Computed values

Ga2TeSe (space group R3m), at 2 GPa by MACE-MPA-0+D3(BJ) (machine-learned potential) → volume 25.6 Å³/atom
rhombohedral Ga<sub>3</sub>AlO<sub>6</sub> (space group R3) by PBEsol → volume 9.4 Å³/atom
greenockite (CdS), +1% isotropic strain within the (0001) plane by Stillinger-Weber (force field) → volume 25.2 Å³/atom [lab value: unstrained CdS (P63mc): volume 25.12 Å³/atom (diffraction)]
tetragonal SnGe<sub>3</sub> (space group P-4m2), +2% isotropic strain within the (100) plane by GFN1-xTB (tight binding) → volume 26.6 Å³/atom
orthorhombic Rb<sub>2</sub>Pd<sub>3</sub>Se<sub>4</sub> (space group Fddd), -0.5% uniaxial deformation along [010] by r2SCAN → volume 27.4 Å³/atom
tetragonal PtNiGa<sub>2</sub> (space group P4/mmm), +1.2% isotropic strain within the (001) plane by PBEsol → volume 13.3 Å³/atom
Pt2GeSi (space group Pmm2) by PET-OMat-S (machine-learned potential) → volume 17.3 Å³/atom
cubic Li<sub>2</sub>NaPb (space group Fm-3m) by PBEsol → volume 20.9 Å³/atom
AlCl3 (space group C2/m), -1% uniaxial strain along [010] by PET-OMAD-S+D3(BJ) (machine-learned potential) → volume 21.0 Å³/atom [lab value: unstrained AlCl3 (C2/m): volume 22.09 Å³/atom (diffraction)]
orthorhombic Ba<sub>2</sub>ZrGeO<sub>6</sub> (space group Amm2) by MACE-MPA-0 (machine-learned potential) → volume 14.5 Å³/atom
rhombohedral In<sub>3</sub>GaO<sub>6</sub> (space group R3), +1% isotropic strain within the (0001) plane by PBEsol → volume 12.1 Å³/atom
orthorhombic CdMg<sub>3</sub>S<sub>2</sub>Se<sub>2</sub> (space group Cmm2), -0.75% isotropic strain within the (001) plane by PBEsol → volume 24.7 Å³/atom
W5Mo2 (space group Fmmm), +2.25% biaxial strain in the (100) plane by PBE → volume 16.5 Å³/atom
monoclinic Mg<sub>4</sub>PdZn (space group C2/m), -0.5% uniaxial deformation along [010] by PBE → volume 18.6 Å³/atom
PbTiN2 (space group R-3m), at 2 GPa by PBE → volume 13.1 Å³/atom
monoclinic InGaAlN<sub>3</sub> (space group Cc), +1.2% isotropic strain within the (100) plane by PBEsol → volume 12.4 Å³/atom
orthorhombic CoPt<sub>3</sub>Si<sub>8</sub> (space group Pmmm) by PBEsol → volume 15.0 Å³/atom
monoclinic MgMnSeTe (space group Pm) by PBEsol → volume 21.9 Å³/atom
orthorhombic PtAgCuAl (space group Pmmm) by LDA → volume 13.9 Å³/atom
monoclinic HfZr<sub>6</sub>TiN<sub>8</sub> (space group P2/m), +1.5% uniaxial deformation along [010] by PBEsol → volume 11.5 Å³/atom
rhombohedral Ge<sub>2</sub>SiN<sub>4</sub> (space group R3m) by PBE → volume 9.7 Å³/atom
monoclinic HfZrSiGe (space group Pm), +2% isotropic strain within the (001) plane by PBEsol → volume 17.8 Å³/atom
hexagonal V<sub>2</sub>FeZn<sub>3</sub> (space group P6<sub>3</sub>/mmc) by PBE → volume 13.6 Å³/atom
ZrSiO4 (space group F-43m) by MACE-MPA-0 (machine-learned potential) → volume 24.1 Å³/atom [lab value: ZrSiO4 (I41/amd): volume 10.86 Å³/atom (diffraction)]
B2 AlNi (space group Pm-3m) by SCAN → volume 11.5 Å³/atom [lab value: volume 11.96 Å³/atom (diffraction)]
MnCoPtNi (space group Pmmm) by PET-OMat-S (machine-learned potential) → volume 12.5 Å³/atom
wurtzite BN by SevenNet-l3i5+D3(BJ) (machine-learned potential) → volume 5.9 Å³/atom [lab value: BN (F-43m): volume 5.91 Å³/atom (diffraction)]
NaCl-type KI by SCAN → volume 44.0 Å³/atom [lab value: volume 44.09 Å³/atom (diffraction)]
rhombohedral AlB<sub>5</sub>N<sub>6</sub> (space group R3), at p = 4 GPa by CHGNet 0.3.0 (machine-learned potential) → volume 6.6 Å³/atom
Pb2HfTiO6 (space group P4/mmm) by revPBE → volume 13.7 Å³/atom
orthorhombic SrPbHfTiO<sub>6</sub> (space group Pmmm), -3% isotropic strain within the (001) plane by PBEsol → volume 12.4 Å³/atom
tetragonal La<sub>2</sub>PbSnO<sub>6</sub> (space group P4/mmm) by r2SCAN → volume 15.4 Å³/atom